DFT results

r²SCAN+rVV10 predicts that the (101) surface of MgZn2Te3 [Cc] (ending in MgZn2Te3 over MgZn2Te3, from the bulk band edges) has an ionisation energy of 5.61 eV. r²SCAN predicts that the (311) surface of ErPtSb [F-43m] (ending in Pt over Sb, from the bulk band edges) (remark: 4f levels left out) has an ionisation energy of 4.46 eV. r²SCAN+rVV10 predicts that Cd3ZnSe4 (110) [P-43m] (terminated by Se over 2 Cd, from the bulk band edges) has an ionisation energy of 5.97 eV. HSE predicts that Ca2Ge7O16 (100) [P-4b2] (terminated by O over O and Ge, from the bulk band edges) has an ionisation energy of 9.01 eV. r²SCAN gives the (100) surface plane of Cs3(HSeO4)(SeO4) [P2_1/m] (terminated by 2 Cs over 2 O, from the bulk band edges) an ionisation energy of 5.92 eV. HSE predicts that Sr3Fe2O5 (101) [Immm] (terminated by half a layer of O over FeO, O and Sr, from the bulk band edges) has an ionisation energy of 4.79 eV. r²SCAN predicts that Y4GeO8 (110) [Pnma] (terminated by O over YO, O and 2 O, from the bulk band edges) has an ionisation energy of 6.21 eV. r²SCAN predicts that Mg3MoO6 (11-20) [R3] (terminated by O over 2 O, from the bulk band edges) has an ionisation energy of 7.86 eV. r²SCAN+rVV10 gives SrCaTe2 (10-17) [R-3m] (terminated by half a layer of Sr over Te, from the bulk band edges) an ionisation energy of 4.32 eV. r²SCAN+U gives the (10-1) surface of Ca2CrNbO6 [P21/c] (ending in 2 O over O, from the bulk band edges) an ionisation energy of 5.45 eV. r²SCAN predicts that the (010) surface of monoclinic CuNb2O6 [P21/c] (ending in half a plane of Cu over O, O, Nb, O, O, Nb, O, O, Cu and O, from the bulk band edges) has an ionisation energy of 6.46 eV. r²SCAN gives SrCaMo2O8 (110) [I-4m2] (terminated by 2 O over CaMo, from the bulk band edges) an ionisation energy of 8.43 eV. r²SCAN+rVV10 gives CaSn2F6 (010) [P-1] (terminated by F over SnF, from the bulk band edges) an ionisation energy of 6.23 eV. HSE gives C18H28Cl4N4O10S2Zn (010) [P-1] (terminated by 2 H (out of 3 H) over H (out of 3 H) and H, from the bulk band edges) an ionisation energy of 6.47 eV. HSE gives Rb2PaF7 (10-1) [C2/c] (terminated by F over Rb, from the bulk band edges) an ionisation energy of 9.13 eV. HSE predicts that PrZnSbO (101) [P4/nmm] (terminated by Sb over ZnO, from the bulk band edges) (remark: 4f levels left out) has an ionisation energy of 4.53 eV. HSE gives BiScO3 (11-20) [R3c] (terminated by O over O and O, from the bulk band edges) an ionisation energy of 7.12 eV. HSE predicts that MgZnO2 (010) [Pna2_1] (terminated by MgZnO2 over MgZnO2, pattern: 2 of 2 that end so, from the bulk band edges) has an ionisation energy of 6.92 eV. r²SCAN+U gives the (100) surface of Ba2CoO4 [Pnma] (ending in O (out of BaO) over Ba (out of BaO) and Ba, from the bulk band edges) an ionisation energy of 3.92 eV. r²SCAN predicts that Ca3InN3 (010) [Cmcm] (terminated by In over Ca2N3, from the bulk band edges) has an ionisation energy of 3.55 eV. r²SCAN+rVV10 gives InSe2 (001) [C2/m] (terminated by Se over In, from the bulk band edges) an ionisation energy of 5.85 eV. Measurements on SrSnO3 (Pnma) find an ionisation energy of 8.024 eV (film, 11 nm, in situ UPS). r²SCAN predicts that SrSnO3 (011) [Imma] (terminated by half a layer of O over Sn, from the bulk band edges) has an ionisation energy of 7.55 eV. HSE gives the (10-11) surface of Mn2Fe(CN)6 [P-31m] (ending in half a plane of N over C, half a plane of N and MnC, from the bulk band edges) an ionisation energy of 9.52 eV. HSE predicts that the (001) surface of CaMnSi [P4/nmm] (ending in Ca over Si, from the bulk band edges) has an ionisation energy of 2.32 eV.